First-principles data

With rev-vdW-DF2, we obtain for MoBr2F [C2/m] a calculated bandgap of 1.04 eV.

With GW (G0W0 from r2SCAN), we obtain for Ac2GeCl2 [#164] (start: r²SCAN) a calculated bandgap of 1.26 eV.

With r2SCAN+rVV10, we obtain for Sr4GeP4 [#218] a calculated bandgap of 1.31 eV.

Calculations on LiLuTe2 [P-3m1] with hybrid DFT (HSE06) yield a calculated bandgap of 1.63 eV.

With hybrid DFT (HSE06), we obtain for ZnTi3Nb2O12 [Cmmm] a calculated bandgap of 3.41 eV.

With DD-r2SCANH with spin-orbit coupling, we obtain for Li2PbO3 [C2/c] a calculated bandgap of 2.91 eV.

With hybrid DFT (HSE06), we obtain for KTl(CN)4 (potassium tetracyanothallate(III)) [#65] a calculated bandgap of 5.63 eV.

Calculations on half-Heusler niobium iron antimonide with DFT (PBE) yield a calculated bandgap of 0.53 eV. In the lab, it shows a band gap of 0.51 eV (at an unstated temperature, from high-temperature transport measurements).

Calculations on cesium tin arsenide (CsSnAs) [#31] with DFT (r2SCAN) yield a calculated bandgap of 0.23 eV.

Calculations on KAlMo2O8 (potassium aluminum molybdate) [#148] with hybrid DFT (HSE06) yield a calculated bandgap of 5.53 eV.

With hybrid DFT (HSE06), we obtain for alpha-B2O3 [P3121] a calculated bandgap of 8.39 eV. As measured, it has a band gap of 9.0 eV (α, hexagonal).

With hybrid DFT (HSE06), we obtain for Sn5SiO4(PO4)2 [#4] a calculated bandgap of 3.96 eV.

Calculations on trirutile magnesium antimonate with DD-r2SCANH with spin-orbit coupling yield a calculated bandgap of 4.49 eV. In the lab, MgSb2O6 (P42/mnm) shows a band gap of 4.05 eV (powder, UV-vis diffuse reflectance).

With DFT (r2SCAN), we obtain for lithium copper sulfide (LiCu3S2) [#224] a calculated bandgap of 0.23 eV.

With r2SCAN+rVV10, we obtain for K4GeSe4 [#218] a calculated bandgap of 2.62 eV. Experiment gives K4GeSe4 (cubic) a band gap of 2.46 eV.

With hybrid DFT (HSE06), we obtain for CsI3O2 [#166] a calculated bandgap of 0.93 eV.

Calculations on copper tin tungsten sulfide (Cu6SnWS8) [#216] with hybrid DFT (HSE06) yield a calculated bandgap of 1.60 eV.

Calculations on CaAl2Te4 [P4/nbm] with hybrid DFT (HSE06) yield a calculated bandgap of 1.98 eV.

Calculations on Mg3ScO3N [#129] with DD-RSH-CAM yield a calculated bandgap of 2.44 eV.

Calculations on barium strontium titanium oxide (BaSr3Ti4O12) [#8] with DFT (r2SCAN) yield a calculated bandgap of 2.47 eV. In the lab, Ba0.25Sr0.75TiO3 (alloy, Pm-3m) shows a band gap of 3.4 eV (film, UV-vis spectrophotometry).

Calculations on rubidium sodium niobium oxide (RbNaNb2O6) [#38] with GW (G0W0 from r2SCAN) yield a calculated bandgap of 3.23 eV.

Calculations on BeIn2F4 [P21/c] (no spin) with DFT (r2SCAN) yield a calculated bandgap of 2.62 eV.

Calculations on InNbO2Cl2 [#38] with hybrid DFT (HSE06) yield a calculated bandgap of 2.47 eV.

With hybrid DFT (HSE06), we obtain for LiAlTiO4 [P4122] a calculated bandgap of 4.72 eV.

With hybrid DFT (HSE06), we obtain for SiClF2 [#2] a calculated bandgap of 2.67 eV.

With hybrid DFT (HSE06), we obtain for CsPbBr3 [P63/mmc] a calculated bandgap of 3.05 eV.

Calculations on InOBr (indium oxybromide) [#59] with hybrid DFT (HSE06) yield a calculated bandgap of 3.32 eV.

With DFT (r2SCAN), we obtain for cobalt platinum phosphide (CoPtP) [#129] a calculated bandgap of 0.00 eV.

Calculations on Zr3N2Te2I2 [C2/m] with hybrid DFT (HSE06) yield a calculated bandgap of 0.15 eV.

With hybrid DFT (HSE06), we obtain for GaSe (gallium(II) selenide) [#187] a calculated bandgap of 1.85 eV. Measurements on GaSe (P-6m2) find a band gap of 1.99 eV (band-edge photoluminescence peak).

Calculations on NiCoTi2O6 [R3] with r2SCAN+U yield a calculated bandgap of 3.05 eV.

Calculations on ruthenium antimonide (RuSb) [#198] with DFT (r2SCAN) yield a calculated bandgap of 0.00 eV. Experimentally, RuSb (Pnma) has a band gap of 0 eV (a metal, no gap).